## La2RuPtAl2 in Pmc21, (011) surface plane
r²SCAN results
surface energy: 0.95 J/m2

## CaMgW2O8 in P21/c
PBE0 results
calculated least direct gap: 7.31 eV
density: 5.05 g/cm³
energy above competing phases: 56 meV/atom

## RbVF6 in R-3
r²SCAN results
density: 3.44 g/cm³
energy above competing phases: -168 meV/atom
cohesive energy: 4.42 eV/atom

## BaRuRhGe2 in I-4m2
revTPSS results
formation energy: -0.61 eV/atom

## SrHg4O5 in I4/m
r²SCAN results
shear modulus: 22 GPa
Young's modulus: 63 GPa

## Na3AgSn2S6 in C2/m
r2SCAN+rVV10 results
magnetic moment: 0.00 μB/atom

## tetragonal perovskite PbVO3
r²SCAN results
density: 7.44 g/cm³
energy above competing phases: 26 meV/atom
cohesive energy: 5.31 eV/atom

## Na3NbO4 in C2/m
r²SCAN results
calculated band gap: 4.50 eV

## CaHfTeO6 in P312
r2SCAN+rVV10 results
bulk modulus: 110 GPa

## TaNi2Te3 in P21/m
r2SCAN+rVV10 results
magnetic moment: 0.00 μB/atom

## GdIn11Ge6Te35Se in P1
r2SCAN+rVV10 results
bulk modulus: 14 GPa

## K2PtAg3 in P63/mmc
r2SCAN+rVV10 results
volume: 22.0 Å³/atom

## Ti2GeO6 in I41/amd
HSE06 results
calculated least direct gap: 4.05 eV

## ZrSeS in F-43m
r2SCAN+rVV10 results
volume: 24.8 Å³/atom

## Pd3Tl3Bi4 in I-43d
r2SCAN+rVV10 results
formation energy: -0.07 eV/atom

## AlMo3Si2(NH)2(OH)N6 in Cm
r2SCAN+D4 results
density: 4.95 g/cm³

## ThSi2-type BaGe2
r²SCAN results
volume: 28.2 Å³/atom
expt.: volume = 27.93 Å³/atom (diffraction)

## Zn3SnPN5 in P21, Al replacing Sn (AlSn)
the study of a defect (r2SCAN+rVV10, against HSE06's band edges, with one trapped carrier's self-interaction removed) results
defect's formation energy in mid-gap, under the growth that favours it: 0.45 eV

## Sc2(CN2)3 in R-3c
HSE06 results
magnetic moment: 0.00 μB/atom

## Cu4ScSe4 in P-3m1, (01-11) surface plane
r²SCAN results
work function: 4.81 eV

## Cu3AsSe2S2 in C2
RPBE results
adsorption energy of H by RPBE: -0.23 eV

## Ca3CdO4 in P-3m1
r2SCAN+rVV10 results
volume: 13.4 Å³/atom

## Zr19Te21 in P31m
r²SCAN results
volume: 25.3 Å³/atom

## Zr3Ru4Bi in P4/mmm
r2SCAN+rVV10 results
volume: 17.7 Å³/atom